crystal & space group & case & theory & remark & result & measured \\
\hline
K2TlAsCl6 & R3 & biaxially strained by +0.8% in the (11-20) plane & DFT-HSE06 & doubtful: the cells may differ in a second way, such as a distortion that only some of them made, so their differences needn't come from the stated change & theoretical band gap 3.18 eV & - \\
TaCoSi & Cmcm & - & DFT-PBEsol & - & lowest optical phonon at the zone centre (negative if imaginary) 115.0 cm⁻¹; electron-phonon coupling constant λ 0.364; electrons' mean free path at 300 K 5.338 nm & - \\
AgAuS2 & C2/m & - & rVV10 & - & bulk modulus 39 GPa & - \\
Bi6WO12 & R-3 & +4.5% shear strain between [1-100] and [11-20] & DFT-r2SCAN & - & mean distance to the nearest neighbour 2.069 Å; shortest distance from Bi to its first shell of neighbours 2.142 Å; longest distance from Bi to its first shell of neighbours 3.024 Å & - \\
CsIn4I5 & I4/m & - & DFT-r2SCAN & - & lattice constant a 11.30 Å; lattice constant c 7.197 Å; density 4.435 g/cm³; mean distance to the nearest neighbour 3.401 Å & - \\
γ-silicon nitride & - & +4.5% strain applied along the [111] axis & DFT-HSE06 & - & theoretical band gap 4.30 eV & unstrained Si3N4 (c (cubic), Fd-3m): band gap = 4.8 eV \\
Ta2WRu & Fm-3m & - & DFT-HSE06 & - & density of states within about 0.2 eV of the Fermi level 0.185 states/eV per atom; mean Fermi velocity 5.164 10⁵ m/s & - \\
Ba2SrSb2 & P-3m1 & - & DFT-r2SCAN & - & formation energy -1.23 eV per atom & - \\
TaTi3Sb2P2 & P3m1 & keeping the ZrTi3Sb2P2 lattice & DFT-r2SCAN & without LO-TO splitting & highest zone-center phonon frequency 394 cm⁻¹ & - \\
NiMoP2 & P63/mmc & - & DFT-r2SCAN & - & formation energy -0.63 eV per atom & - \\
bismuth(III) phosphate & Cmcm & pressurized to 4 GPa & DFT-r2SCAN & without LO-TO splitting & highest zone-center phonon frequency 1073 cm⁻¹ & BiPO4 (P21/c) at ambient pressure: highest zone-centre phonon = 1076 cm⁻¹ (FTIR of powder) \\
CsBi2F7 & Cmmm & at 7.5 GPa & DFT-r2SCAN & without LO-TO splitting & highest zone-center phonon frequency 520 cm⁻¹ & - \\
AlB2-type VB2 & P6/mmm & +3% uniaxial strain along [0001], other dimensions held & DFT-r2SCAN & - & mean distance to the nearest neighbour 1.922 Å; shortest distance from B to its first shell of neighbours 1.723 Å; longest distance from B to its first shell of neighbours 1.723 Å & - \\
InSnSb2 & Cmmm & - & DFT-PBEsol & - & density of states within about 0.2 eV of the Fermi level 0.592 states/eV per atom; mean Fermi velocity 8.360 10⁵ m/s & - \\
CeTaSbO & P4/nmm & - & DFT-PBEsol & - & bulk modulus 106 GPa & - \\
monoclinic AgCNS & - & applied [010]–[100] shear of +4.5% & DD-RSH-CAM & - & theoretical band gap 4.47 eV & AgCNS (C2/c): band gap = 3.4 eV (powder, nanostructure, diffuse reflectance) \\
Cu2Sn3 & P-3m1 & - & DFT-HSE06 & - & theoretical band gap 0.00 eV & - \\
rock-salt yttrium mononitride & - & +1.5% strain applied along the [001] axis & rSCAN & - & theoretical band gap 0.53 eV & unstrained YN (Fm-3m): band gap = 1.5 eV \\
Sc2SbSe & P4/mmm & - & DFT-HSE06 & - & theoretical band gap 0.00 eV & - \\
Ge3S2SeTe3 & R3 & keeping the Hf3S2SeTe3 lattice & r2SCAN+rVV10 & - & density of states within about 0.2 eV of the Fermi level 0.550 states/eV per atom & - \\
layered antiperovskite Na4OI2 & - & - & HSE06+BSE & - & binding energy of the lowest direct exciton 0.588 eV; energy of the lowest bright exciton 3.089 eV; refractive index at 589 nm with excitons 2.073 & - \\
ordered Zr0.5Ti0.5AgIn & P-4m2 & - & DFT-HSE06 & - & density 7.460 g/cm³; mean distance to the nearest neighbour 2.755 Å; mean distance from Zr to its 4 nearest neighbours 2.795 Å; mean distance from Ti to its 4 nearest neighbours 2.734 Å & - \\
YPdP & P6_3/mmc & biaxially strained by +1% in the (0001) plane & DFT-PBEsol & without LO-TO splitting & highest zone-center phonon frequency 310 cm⁻¹ & - \\
stannite Cu2ZnSiTe4 & I-42m & at 6 GPa & DFT-PBEsol & without LO-TO splitting & highest zone-center phonon frequency 381 cm⁻¹ & - \\
InTaF6 & Fm-3m & - & HSE06+BSE & - & binding energy of the lowest direct exciton 1.703 eV; refractive index at 589 nm with excitons 1.730 & - \\
BaCa2I4Br2 & C2 & - & DFT-r2SCAN & - & density 3.809 g/cm³; mean distance to the nearest neighbour 3.041 Å; lattice constant a 7.787 Å; lattice constant b 13.47 Å; lattice constant c 7.362 Å; β of the conventional cell 91.93 ° & - \\
Ti4GaSn & P-6m2 & - & DFT-PBEsol & - & elastic constant C33 240.4 GPa; elastic constant C44 61.89 GPa; Poisson's ratio (Hill average) 0.279; longitudinal speed of sound in a polycrystal 5.853 km/s; transverse speed of sound in a polycrystal 3.243 km/s; elastic Debye temperature 420.8 K & - \\
CoNiAl2 & P4/mmm & - & DFT-PBEsol & - & volume 11.5 Å³ per atom & - \\
Nb8Sn & Fmmm & - & mBEEF & - & density of states within about 0.2 eV of the Fermi level 1.000 states/eV per atom & - \\
Ca6Ni3Pd2Rh & Immm & - & r2SCAN+rVV10 & - & density of states within about 0.4 eV of the Fermi level 0.480 states/eV per atom; energy of mixing from Ca2NiPd and Ca2NiRh in the Fm-3m structure 2.876 meV/atom & - \\
InAl2BAs4 & Amm2 & - & BEEF-vdW & doubtful: the gap is so narrow that the bands may be crossed or inverted & theoretical smallest direct gap 0.056 eV & - \\
AuIn3As2Te2 & P-4m2 & pressurized to 6 GPa & DFT-r2SCAN & - & theoretical band gap 0.00 eV & - \\